First-principles data

crystal, space group, method, calculated energy band gap [eV], measured
CsRb2Al3Si14, R-3, LAK, 1.05, -
Ce2 Cl5 F2, Cmmm, r²SCAN+U, 0.06, -
O4 Sn1 Ti2, I4_1/a, r²SCAN+U+rVV10, 1.50, -
Ga4 O3, P2_1/c, r²SCAN+rVV10, 0.00, -
Cu3 Se5 W1, C2, r²SCAN+rVV10, 0.24, -
Ca2 Li1 Mn2 P3, P6_3/mmc, hybrid DFT (HSE06), 0.69, -
Co1 O5 Sc1 Zr1, P-1, r²SCAN+U, 2.77, -
Mn3 Pd2 Zn1, C2/m, DFT (r2SCAN), 0.00, -
B2 Be2 Fe1, C2/m, DFT (r2SCAN), 0.00, -
calcium selenite, R3c, hybrid DFT (HSE06), 4.76, -
silica, C2/m, hybrid DFT (HSE06), 8.34, SiO2 (phase not stated): band gap = 9.0 eV (300 K)
Ba2 O6 U1 Zn1, Fm-3m, hybrid DFT (HSE06), 3.62, -
Hf12 Ir49 Re3, I4/mmm, DFT (r2SCAN), 0.00, -
Al2 Ni1 Sc1, Cmcm, DFT (r2SCAN), 0.00, -
Mn1 Ni1 Te3, P-3, r²SCAN+rVV10, 0.00, -
Bi4 Ni1 Sc1 Zn3, P2_1/m, r²SCAN+rVV10, 0.00, -
Ag2 Al1 B1 O4, P2_1/c, DFT (r2SCAN), 1.75, -
Mg1 Ru3 Y1 Zn1, R3m, DFT (r2SCAN), 0.00, -
K2O, Pnma, DFT (r2SCAN), 2.90, -
Ac1 S2, P2_1/c, GW (G0W0@r²SCAN), 2.06, -
K2V3O8 fresnoite, -, hybrid DFT (HSE06), 3.12, "optical gap = 0.5 eV (in the basal plane, ab-plane reflectance with Kramers-Kronig analysis)"
CuZr2N3, P21/m, DFT (r2SCAN), 1.29, -
Br3 Cl6 Sb1, P-1, G0W0 with spin-orbit coupling, 3.49, -
H3 Li1 Mg1, R3c, hybrid DFT (HSE06), 5.14, -